crystal & symmetry & functional & remark & calculated band gap [eV] & experiment \\
\hline
Cd4TeSeS2 & I-4 & HSE & - & 1.68 & - \\
Pd$_{5}$Ge$_{2}$ & C2/c & r²SCAN & - & 0.00 & - \\
SnSb2Te4 & R-3m & HSE & - & 0.65 & - \\
KV3O7 & Pmmn & HSE & - & 1.56 & - \\
orthorhombic Y2W3O12 & Pbcn & HSE & - & 6.18 & - \\
Sn2GeO6 & P42/mnm & HSE & - & 2.94 & - \\
RhPd$_{4}$ & I4/m & r²SCAN & - & 0.00 & - \\
BaCaGa$_{4}$O$_{8}$ & Imm2 & HSE & - & 4.89 & - \\
ZnAl10O16 & R3m & HSE & - & 6.46 & - \\
ordered In$_{0.75}$Al$_{0.25}$As & P$\bar{4}$3m & HSE & - & 0.96 & - \\
AlSnO$_{3}$ & P$\bar{3}$1m & HSE & - & 3.47 & - \\
Sr$_{3}$GeO & Pnma & HSEsol & - & 0.62 & - \\
Sr(SeH)I & P63mc & an optimally tuned hybrid with spin-orbit coupling & - & 5.57 & - \\
ordered ReSe0.5S1.5 & P-1 & HSE & - & 1.62 & - \\
BaLa2PdO5 & P4/mbm & r2SCAN+rVV10 & - & 2.82 & - \\
Cu$_{2}$CdSnSe$_{2}$S$_{2}$ & C2 & r2SCAN+rVV10 & - & 0.13 & - \\
Cs$_{3}$Cd$_{2}$F$_{7}$ & I4/mmm & HSE & - & 5.79 & - \\
Sc$_{2}$MoO$_{6}$ & P4$_{2}$/mnm & HSE & - & 3.10 & - \\
K$_{5}$AuCl$_{4}$ & C2/m & HSE & - & 3.96 & - \\
Ge$_{4}$As$_{2}$Te$_{7}$ & R$\bar{3}$m & HSE & - & 0.33 & - \\
kesterite-type CZGeS & - & r2SCANh & - & 1.82 & band gap = 2.25 eV (single crystal, spectroscopic ellipsometry at room temperature) \\
cubic cadmium peroxide & Pa$\bar{3}$ & HSE & - & 3.15 & - \\
beta-lithium orthophosphate & - & DD-r2SCANH & - & 10.64 & Li3PO4 (γ, Pnma): band gap = 8.0 eV (single crystal) \\
Cu2InBSe4 & I-4 & HSE & - & 1.71 & - \\
ScWN3 & R3c & HSE & - & 2.44 & - \\
LaAsO$_{3}$ & P2$_{1}$/m & G0W0 with spin-orbit coupling & - & 4.86 & - \\
Cd$_{2}$ZnSe$_{2}$S & Imm2 & HSE & - & 1.79 & - \\
CuAl$_{3}$Sb$_{2}$Se$_{2}$ & P$\bar{4}$m2 & HSE & - & 1.34 & - \\
grattarolaite (Fe3O3(PO4)) & R3m & HSE & - & 3.85 & - \\
BiScTe$_{3}$ & R3m & HSE & - & 1.10 & - \\
PrSmS$_{3}$ & R$\bar{3}$ & HSE & 4f levels left out & 3.36 & - \\
ordered Mg$_{0.5}$Cd$_{0.5}$Se & P$\bar{4}$m2 & HSE & - & 2.45 & - \\